monoclinic ordered Si₀.₅Ge₀.₅ (P2₁/m, No. 11), +2.4% (001) biaxial strain
functional: DFT-PBE
remark: without LO-TO splitting
highest zone-center phonon: 460 cm⁻¹
measured: Si0.5Ge0.5 (diamond-type random alloy, Fd-3m): highest zone-centre phonon = 490 cm⁻¹ (film, 300 K, Raman scattering)

orthorhombic CoRh (Cmcm, No. 63)
functional: DFT-PBEsol
remark: not the ground state; without LO-TO splitting
highest zone-center phonon: 310 cm⁻¹

trigonal ordered W₀.₅Mo₀.₅N (P-3m1, No. 164)
functional: MACE-MPA-0 (machine-learned potential)
remark: without LO-TO splitting
highest zone-center phonon: 633 cm⁻¹

orthorhombic AgAuSe (Fddd, No. 70)
functional: PET-OMAD-S (machine-learned potential)
remark: without LO-TO splitting
highest zone-center phonon: 236 cm⁻¹